Computed values

1. ScIn2AlO6 (#8): MACE-MPA-0 (machine-learned potential) (remark: doubtful: it relaxed to a cell whose proportions differ from the given one's by over 8%) shear modulus (Hill average) 47.95 GPa, Young's modulus (Hill average) 119.2 GPa, Poisson's ratio (Hill average) 0.243, longitudinal speed of sound in a polycrystal 5.271 km/s, transverse speed of sound in a polycrystal 3.071 km/s, elastic Debye temperature 431.5 K
2. Na2KS3 (#38): PET-MAD-S 1.6 (machine-learned potential) (remark: without LO-TO splitting) highest zone-center phonon frequency 489 cm-1
3. RuWN2 (#123): PBE lowest optical phonon at the zone centre (negative if imaginary) -274.9 cm⁻¹
4. Na2SnHfO4 (#8): revTPSS calculated band gap 0.68 eV
5. ringwoodite (dimagnesium silicate), strained +1.8% in shear between [001] and [110]: rigid-ion Morse (force field) lowest optical phonon at the zone centre (negative if imaginary) 224.7 cm⁻¹
6. SbGaSeTe2 (#160): PBE+D3(BJ) density of states within about 0.2 eV of the Fermi level 0.183 states/eV per atom
7. Pb2FeTaO6 (Fm-3m), +1% uniaxial strain along [111]: SevenNet-l3i5 (machine-learned potential) (remark: not the ground state) energy relative to the unstrained cell 0.822 meV/atom, uniaxial stress, positive in tension 1.994 GPa
8. rutile tungsten(IV) oxide: TPSS density of states within about 0.2 eV of the Fermi level 0.268 states/eV per atom
9. CuMnP (#189): PBEsol density of states within about 0.2 eV of the Fermi level 0.658 states/eV per atom, spin polarisation near the Fermi level -40.68 %, largest spin moment on one atom 1.604 μB
10. body-centered cubic molybdenum, under 10 GPa: PBEsol density of states within about 0.2 eV of the Fermi level 0.605 states/eV per atom, mean Fermi velocity 8.317 10⁵ m/s, Drude plasma energy (mean over directions) 9.214 eV, resistivity times mean free path, ρλ (mean over directions) 5.579 10⁻¹⁶ Ω m²; vs measured: Mo (Im-3m): product of resistivity and mean free path = 6.2 10⁻¹⁶ Ω m² (film, 295 K, by Fuchs' model, Fuchs-Sondheimer fit of resistivity against thickness); Mo (Im-3m) at ambient pressure: plasma energy = 7.2 eV (295 K, Drude fit)
11. portlandite CaH2O2, -0.75% equibiaxial strain in (0001): PBE+D3(BJ) static dielectric constant 10.2
12. cubic BaTiO3 (Pm-3m), +5.4% shear strain between [001] and [110]: r²SCAN mean distance to the nearest neighbour 2.154 Å, shortest distance from Ba to its first shell of neighbours 2.773 Å, longest distance from Ba to its first shell of neighbours 2.881 Å
13. Cd2ZnCl6 (#164), +3% strain applied along the [11-20] axis: PBE mean electron effective mass 0.72 m_e
14. CaF2-type nickel disilicide, -4.5% strain applied along the [001] axis: PBEsol density 4.910 g/cm³, mean distance to the nearest neighbour 2.330 Å, shortest distance from Si to its first shell of neighbours 2.330 Å, longest distance from Si to its first shell of neighbours 2.330 Å, mean transverse strain 1.932 %; vs measured: unstrained NiSi2 (cubic, Fm-3m): density = 4.8 g/cm³ (calculated from X-ray lattice constants)
15. Y4Sb2Se3 (#215): LDA formation energy -0.97 eV/atom
16. orthorhombic dibarium silicate, under 3 GPa: PBE (remark: doubtful) hole mass (harmonic mean over directions) 2.622 m_e
17. Ru2GeSi (P21), +1.6% uniaxial strain along [001], other dimensions held: PBEsol (remark: doubtful: the gap is so narrow that the bands may be crossed or inverted) calculated band gap 0.10 eV; vs measured: unstrained RuSi0.5Ge0.5 (alloy, P213): band gap = 0.2 eV (electrical transport)
18. ordered Sn0.375Ge0.625 (#8): LAK formation energy 0.11 eV/atom
19. Mn3Co6Ga2Sn (#164), in the unit cell of Mn3Co6Ga2Ge: LDA density of states within about 0.4 eV of the Fermi level 0.596 states/eV per atom, largest spin moment on one atom 2.633 μB
20. V2SiN2S2 (#187), -2.4% equibiaxial strain in (0001): PBE volume 11.2 Å³/atom
21. NiCoB2 (#11): PET-OMat-S (machine-learned potential) bulk modulus 277 GPa
22. MnP-type platinum monosilicide, -1.2% equibiaxial strain in (001): r²SCAN lattice constant a 5.554 Å, lattice constant b 3.570 Å, lattice constant c 6.013 Å, density 12.43 g/cm³, mean distance to the nearest neighbour 2.415 Å, shortest distance from Pt to its first shell of neighbours 2.415 Å; vs measured: PtSi (oP8, Pnma): a = 5.93 Å (on the paper's own axes); unstrained PtSi (MnP type, Pnma): density = 12.394 g/cm³ (X-ray density)
23. K2BiNbO6 (#123): LAK (remark: doubtful) density of states within about 0.2 eV of the Fermi level 0.097 states/eV per atom
24. TlSe-type KInS2, in the unit cell of TlInS2: r²SCAN (remark: without LO-TO splitting) highest zone-center phonon frequency 340 cm-1